Compound	Symmetry	Theory	Remark	Result	measured
HfB2O5	P21/c	r²SCAN, corrected for spin-orbit coupling	-	heat of formation -3.0 eV/atom	-
Cs2In2(Te4O10)(TeO3)2	P-1	vdW-DF3-opt2	-	cell volume per atom 18 A^3/atom	volume 17.95 Å³/atom (298 K, diffraction)
D88 Zr5Si3	-	r²SCANh	-	heat of formation -0.9 eV/atom	formation enthalpy -138 kcal/mol (298 K)
half-Heusler ZrCoSb	-	HSE06	-	Debye temperature θ_D 416 K	Debye temperature 392 K (polycrystal, from elastic constants, from speeds of sound)
monoclinic double perovskite Sr2YbNbO6	-	HSE06+D3	-	Yb spin moment 0.98 μ_B	-
CeMoO4Cl	Pc	PBE	-	heat of formation -2.5 eV/atom	-
diyttrium carbide electride	-	PBE+D3	-	unit cell dimension a 3.576 Å; unit-cell parameter c 18.114 Å	a = 3.617, c = 17.96 Å (anti-CdCl2 type)
double perovskite Ca2InNbO6	-	r2SCAN	of the electrons alone, at long wavelengths	double refraction 0.0266	-
K2Sn2S5	C2/c	B3LYP	-	heat of formation -0.8 eV/atom	-
Zr5Ge3	P63/mcm	vdW-DF-cx	-	unit cell dimension a 8.025 Å; unit-cell parameter c 5.560 Å	a = 8.01 Å (D8_8)
BaSnS2	P21/c	PBE+D3	-	cell volume per atom 28 A^3/atom	volume 28.57 Å³/atom (diffraction)
tetragonal CsAuI3 perovskite	I4/mmm	BLYP	-	calculated minimum direct energy gap 0.99 eV	optical gap 1.31 eV (distorted perovskite, optical reflectivity)
Pd2In3	P-3m1	vdW-DF-cx	-	cell volume per atom 20 A^3/atom	-
Li2Pt3B	P4332	RPBE	-	cell volume per atom 14 A^3/atom	volume 12.84 Å³/atom (diffraction)
Cr5B3	I4/mcm	rev-vdW-DF2	-	heat of formation -0.4 eV/atom	formation enthalpy -248.9 kJ/mol (tetragonal, 298 K)
CaV2O6	C2/m	r²SCAN+D3	-	optical dielectric constant 3.88	-